According to OFR2, VTaCSe2 (P3m1) (biaxial ε_∥ = -0.75%, (11-20) plane) has a density of states within about 0.2 eV of the Fermi level of 0.227 states/eV per atom.
At the SevenNet-l3i5 (machine-learned potential) level, NbVN2 (Imm2) shows a lowest optical phonon at the zone centre (negative if imaginary) of 118.9 cm⁻¹.
At the r2SCAN level, Mn4Fe3Ni (Fmm2) shows an energy of formation of 0.5 eV/atom.
According to r2SCAN, CsRbK2Au2Sb2 (Pm) (biaxial ε_∥ = -0.5%, (001) plane) (remark: without LO-TO splitting) has a top optical phonon of 176 cm-1.
At the HSE06 level, Ba2RhTaO6 (Fm-3m) shows a volume of 13 Å³/atom.
At the PET-OMAD-S (machine-learned potential) level, TiPdPt (P6_3/mmc) shows an elastic constant C44 of 39.49 GPa, a Poisson's ratio (Hill average) of 0.363, a longitudinal speed of sound in a polycrystal of 4.690 km/s, a transverse speed of sound in a polycrystal of 2.173 km/s and an elastic Debye temperature of 295.2 K.
In the lab, ScN (Fm-3m) shows a volume of 10.94 Å³/atom (diffraction). At the LDA level, scandium(III) nitride (P-6m2) shows a volume of 11 Å³/atom.
According to r2SCAN0, CuCdGaS3 (Cm) has a calculated band gap of 2.3 eV.
According to PBEsol, AgInSb (Ima2) has a volume of 23 Å³/atom.
At the r2SCAN level, Mn2CoAl (P4mm) (remark: without LO-TO splitting) shows a top optical phonon of 331 cm-1.
At the r2SCAN level, Zn2BiSbO6 (R-3) shows a volume of 13 Å³/atom.
According to PET-OMat-S (machine-learned potential), TaTiHf4Si4 (P4/m) has a volume of 17 Å³/atom.
According to r2SCAN, SrCd4 (I4/mmm) (remark: without LO-TO splitting) has a top optical phonon of 146 cm-1.
According to LDA, Ti3S2Se2Te2 (P3m1) has a density of states within about 0.2 eV of the Fermi level of 0.434 states/eV per atom.
According to r2SCAN+D4, Ga2AlBP4 (Amm2) (remark: doubtful) has a mean electronic relative permittivity of 9.250 and a long-wavelength refractive index (mean over directions) of 3.041.
According to PBEsol, HfNbGe2 (Imm2) (remark: without LO-TO splitting) has a top optical phonon of 275 cm-1.